First-principles data

Crystal	Symmetry	System	measured	Functional	Result
POIBr<sub>2</sub>	Pnma	-	-	r2SCAN+D4	atomic volume 30.4 Å³/atom
rubidium palladium sulfide (Rb<sub>2</sub>Pd<sub>3</sub>S<sub>4</sub>)	Fmmm	-	-	r2SCAN+rVV10	volumetric mass density 4.74 g/cm3; ΔE vs. competing phases -48 meV per atom; atomisation energy per atom 3.89 eV/atom
cubic perovskite AgZnF<sub>3</sub>	-	-	-	DFT-HSE06	heat of formation -1.91 eV/atom
HfCoCuAl4	P4/mmm	no spin	-	DFT-r2SCAN	shear modulus 88 GPa; Young modulus 215 GPa
barium magnesium antimonide (BaMg<sub>2</sub>Sb<sub>2</sub>)	I4/mmm	element: Ba	-	PBEsol, harmonic	lowest Γ-point optical phonon frequency (PBEsol, negative if imaginary) 56 cm⁻¹; PBEsol wavenumber of the highest mode at q = 0 with no LO-TO correction 261 cm⁻¹; min ω<sub>ph</sub>(q) over cell-doubling q (PBEsol, < 0 if imaginary) 28 cm⁻¹; PBEsol frequency of the most unstable phonon mode (negative, or 0 if no mode is unstable) 0 cm⁻¹; upper edge of the PBEsol phonon spectrum 298 cm⁻¹; average phonon frequency (PBEsol) 135 cm⁻¹
barium iron nickel arsenide (BaFeNiAs<sub>2</sub>)	P4/nmm	-	-	DFT-r2SCAN	volumetric mass density 6.40 g/cm3; ΔE vs. competing phases 8 meV per atom; atomisation energy per atom 4.13 eV/atom; DOS(E<sub>F</sub>) 0.55 per eV per atom
Ca<sub>3</sub>Ni<sub>7</sub>Cu<sub>2</sub> intermetallic	R-3m	-	-	DFT-PBE	net magnetization 0.00 μ_B/atom
calcium iron fluoride (CaFeF<sub>6</sub>)	P-1	element: Li	-	r2SCAN+U	mean binding energy of lithium atoms occupying interstitial voids 6.31 eV/atom; average lithium insertion voltage 6.31 V; volume expansion upon Li insertion 7.0 %; number of Li atoms inserted per formula unit 1; energy above competing phases after full Li insertion 29 meV per atom
NaB<sub>3</sub>O<sub>5</sub>	P2<sub>1</sub>	non-spin-polarized	NaB3O5 (monoclinic, P21/c): formation enthalpy = -2299.1 kJ/mol (298 K)	r2SCAN+rVV10	heat of formation -2.56 eV/atom
Ba<sub>5</sub>Nb<sub>2</sub>O<sub>9</sub>(O<sub>2</sub>)	C2/m	-	-	DFT-r2SCAN	heat of formation -2.95 eV/atom
terbium tantalum boride (TbTa<sub>2</sub>B<sub>6</sub>)	P6/mmm	-	-	DFT-PBE	volumetric mass density 10.79 g/cm3; ΔE vs. competing phases 44 meV per atom; DOS(E<sub>F</sub>) 0.22 per eV per atom
Ni2B	I4/mcm	-	bulk modulus = 236.8 GPa (powder, high-pressure X-ray diffraction)	DFT-PBE	bulk modulus K 252 GPa
AgC<sub>4</sub>N<sub>3</sub>	R-3c	-	-	DFT-r2SCAN	theoretical min. direct gap 2.97 eV
cesium actinium fluoride (CsAcF<sub>4</sub>)	R-3m	-	-	vdW-DF3-opt2	heat of formation -3.85 eV/atom
Li<sub>2</sub>SiSe<sub>3</sub>	Cmc2<sub>1</sub>	-	-	DFT-r2SCAN	net magnetization 0.00 μ_B/atom
tantalum chloride (TaCl<sub>4</sub>)	C2/m	-	-	DFT-r2SCAN	net magnetization 0.00 μ_B/atom
palladium scandium iodide (PdSc<sub>6</sub>I<sub>10</sub>)	P-1	-	-	r2SCAN+rVV10	atomic volume 32.5 Å³/atom
gadolinium platinum silicide (GdPt<sub>3</sub>Si)	P4mm	-	-	DFT-PBE	bulk modulus K 153 GPa
Zr5Al3C	P63/mcm	-	-	DFT-r2SCAN	volumetric mass density 5.41 g/cm3; ΔE vs. competing phases 58 meV per atom; atomisation energy per atom 5.77 eV/atom; DOS(E<sub>F</sub>) 0.69 per eV per atom
LaPd<sub>2</sub>Zn intermetallic	Cmcm	-	-	DFT-PBE	volumetric mass density 8.67 g/cm3; ΔE vs. competing phases 42 meV per atom; atomisation energy per atom 3.91 eV/atom; DOS(E<sub>F</sub>) 0.43 per eV per atom
barium manganese telluride (BaMnTe<sub>2</sub>)	P4/nmm	-	-	r2SCAN+rVV10	volumetric mass density 5.49 g/cm3; atomisation energy per atom 3.95 eV/atom
BaBe2N2	I4/mcm	-	-	r2SCAN+rVV10	heat of formation -1.20 eV/atom
LiHfPtIn intermetallic	F-43m	-	-	DFT-r2SCAN	heat of formation -0.82 eV/atom
Fe(IO3)3	P63	-	-	DFT-r2SCAN	heat of formation -0.51 eV/atom
Ta<sub>4</sub>Os<sub>4</sub>Rh intermetallic	I4/mmm	-	-	DFT-PBE	volumetric mass density 18.32 g/cm3; ΔE vs. competing phases 175 meV per atom; atomisation energy per atom 8.13 eV/atom; DOS(E<sub>F</sub>) 0.64 per eV per atom
copper tungsten oxide (Cu<sub>2</sub>WO<sub>4</sub>)	Fmm2	-	Cu2WO4 (P1): volume = 12.58 Å³/atom (diffraction)	DFT-HSE06	atomic volume 13.3 Å³/atom
calcium cobalt iron oxide (Ca<sub>2</sub>CoFeO<sub>6</sub>)	P2<sub>1</sub>/c	-	-	r2SCAN+U	volumetric mass density 4.55 g/cm3; ΔE vs. competing phases 38 meV per atom; DOS(E<sub>F</sub>) 0.02 per eV per atom
rubidium scandium sulfide (RbScS<sub>2</sub>)	R-3m	-	-	DFT-HSE06	theoretical min. direct gap 3.68 eV
calcium zinc hafnium nitride (Ca<sub>2</sub>Zn<sub>2</sub>HfN<sub>4</sub>)	R-3m	-	-	DFT-HSE06	theoretical min. direct gap 2.48 eV
ScMn<sub>2</sub>FeIr<sub>4</sub> intermetallic	Cmmm	double counting: fixed, kelvin: 600	-	PBEsol+DMFT at 600 K with a fixed double counting, paramagnetic	DMFT spectral gap in the paramagnetic state 0.0 eV; largest long-lived local moment along one axis in paramagnetic DMFT 3.7 Bohr magnetons; maximum root-mean-square z component of the instantaneous local moment in DMFT 3.81 Bohr magnetons
thallium hafnium fluoride (Tl<sub>2</sub>HfF<sub>6</sub>)	P-3m1	-	-	DFT-HSE06	heat of formation -3.05 eV/atom
LaCdIn intermetallic	P6<sub>3</sub>/mmc	-	-	DFT-r2SCAN	net magnetization 0.00 μ_B/atom